CsCl-type YCu: theory against experiment

C44. In the lab it is 31.9 GPa and 32.3 GPa (300 K, experiment quoted from Morris et al. 2004). Calculations give 31.12 GPa with PET-MAD-S 1.6 (machine-learned potential), 37.05 GPa with r²SCAN, 35.8 GPa with rVV10, 23.36 GPa with SevenNet-l3i5 (machine-learned potential), 40.28 GPa with PBEsol, 45.72 GPa with AM05, 39.76 GPa with MACE-MPA-0 (machine-learned potential), 36.68 GPa with PET-OMAD-S (machine-learned potential), 35.55 GPa with PET-OMat-S (machine-learned potential) and 36.5 GPa with PBE.

Bulk modulus. Experiment gives 70.1 GPa (single crystal, from measured single-crystal elastic constants) and 70.5 GPa (single crystal, from single-crystal elastic constants). Calculations give 83.93 GPa with AM05, 77.79 GPa with PBEsol, 69.9 GPa with PBE, 69.74 GPa with PET-OMat-S (machine-learned potential), 71.01 GPa with MACE-MPA-0 (machine-learned potential), 69.31 GPa with SevenNet-l3i5 (machine-learned potential), 77 GPa with r2SCAN+rVV10, 73.06 GPa with rVV10, 75 GPa with r²SCAN, 72.37 GPa with PET-OMAD-S (machine-learned potential) and 70.17 GPa with PET-MAD-S 1.6 (machine-learned potential).

Melting point. Measurements give 1208 K and 1220 K (B2). Calculations give 1217 K with PBEsol.

C11. Measurements give 113.4 GPa (300 K, experiment quoted from Morris et al. 2004) and 116 GPa. Calculations give 111.9 GPa with PET-OMAD-S (machine-learned potential), 123.5 GPa with r²SCAN, 117.4 GPa with PET-MAD-S 1.6 (machine-learned potential), 102.4 GPa with SevenNet-l3i5 (machine-learned potential), 116.7 GPa with rVV10, 123.6 GPa with PBEsol, 108.3 GPa with MACE-MPA-0 (machine-learned potential), 110.9 GPa with PET-OMat-S (machine-learned potential), 114.1 GPa with PBE and 130.9 GPa with AM05.

Formation energy. Measurements give -39 kJ/mol, or -0.2 eV/atom (formation enthalpy). Calculations give -0.231 eV/atom with PET-MAD-S 1.6 (machine-learned potential), -0.255 eV/atom with revPBE, -0.285 eV/atom with rev-vdW-DF2, -0.26 eV/atom with vdW-DF-cx, -0.213 eV/atom with r2SCANh, -0.222 eV/atom with r²SCAN, -0.254 eV/atom with PBE, -0.286 eV/atom with vdW-DF3-opt2, -0.215 eV/atom with PBE0, -0.224 eV/atom with HSE06, -0.238 eV/atom with LDA, -0.351 eV/atom with BLYP, -0.224 eV/atom with PBEsol and -0.2 eV/atom with r2SCAN+D4.

Lattice constant a. In the lab it is 3.476 Å (CsCl type, 298 K), 3.476 Å and 3.477 Å (CsCl type). Calculations give 3.493 Å with HSE06, 3.489 Å with PBE0, 3.409 Å with revPBE+D3, 3.552 Å with vdW-DF2, 3.442 Å with vdW-DF-cx, 3.439 Å with revTPSS, 3.382 Å with LDA, 3.428 Å with PBE+D3, 3.448 Å with vdW-DF3-opt2, 3.481 Å with PBE, 3.463 Å with r²SCAN, 3.448 Å with r2SCAN+rVV10, 3.454 Å with rev-vdW-DF2 and 3.424 Å with PBEsol.